Crystal & Space group & Case & Theory & Result & measured \\
\hline
Cl6CsInPb & P312, trigonal & - & GGA-PBEsol & lattice constant a 7.114 Å; c 7.349 Å; volumetric mass density 3.442 g/cm³; mean NN distance 2.668 Å; nearest-neighbor distance averaged over Cl atoms 2.529 Å & - \\
Ga2S4Zn & P-42m, tetragonal & substitutional As on the S site, 1 of 16 replaced & HSE & lattice constant a 5.222 Å; c 5.477 Å; average distance from the dopant site to its 3 nearest neighbors 2.424 Å; volume change per atom 1.563 % & - \\
As4GaIn5Sb2 & P3m1, trigonal & substitutional Ge on the As site (site 1 of 4), 1 of 12 replaced & r²SCAN & lattice constant a 4.367 Å; c 21.58 Å; average distance from the dopant site to its 4 nearest neighbors 2.612 Å; volume change per atom -0.128 % & - \\
O12Sc6W & R-3, rhombohedral & - & r²SCAN & lattice constant a 9.269 Å; c 8.753 Å & a = 9.321, c = 8.82 Å (diffraction) \\
La3Rh2NiSn3 & P-62m & - & r²SCAN & lattice constant a 7.550 Å; c 4.128 Å; volumetric mass density 8.454 g/cm³; mean NN distance 2.894 Å; shortest interatomic contact 2.747 Å & - \\
HgSTeZn & P2, monoclinic & substitutional Sb on the Te site (next to 1 Hg and 3 Zn), 1 of 6 replaced & r2SCAN+D3(BJ) & lattice constant a 7.327 Å; lattice constant b 4.210 Å; c 9.462 Å; average distance from the dopant site to its 4 nearest neighbors 2.660 Å; volume change per atom -0.019 % & - \\
GaLa2Pt & P21/m, monoclinic & - & r²SCAN & lattice constant a 6.145 Å; lattice constant b 4.401 Å; c 8.515 Å; volumetric mass density 8.388 g/cm³; mean NN distance 2.942 Å; lattice parameter β (conventional cell) 111.1 degrees & - \\
FeGaNi6 & P4/mmm, tetragonal & - & r²SCAN & lattice constant a 3.533 Å; c 7.035 Å & - \\
BiSbSeTe2 & - & sheet & r²SCAN & lattice constant a 4.268 Å; out-of-plane distance between the outermost atoms 7.146 Å & - \\
CuFrO & Cmcm, orthorhombic & substitutional F on the O site, 25% F substitution & r²SCAN & lattice constant a 6.215 Å; lattice constant b 10.87 Å; c 5.014 Å & - \\
As5Ga4In2Sb & Pm, monoclinic & substitutional Sn on the Ga site (site 1 of 4), 1 of 8 replaced & r²SCAN & lattice constant a 7.337 Å; lattice constant b 4.204 Å; c 10.26 Å; average distance from the dopant site to its 4 nearest neighbors 2.716 Å; volume change per atom 2.903 % & - \\
orthorhombic CdP2 & - & substitutional Li on the Cd site, 1 of 8 replaced & r²SCAN & lattice constant a 9.867 Å; lattice constant b 5.423 Å; c 5.205 Å; average distance from the dopant site to its 4 nearest neighbors 2.511 Å; volume change per atom -0.793 % & - \\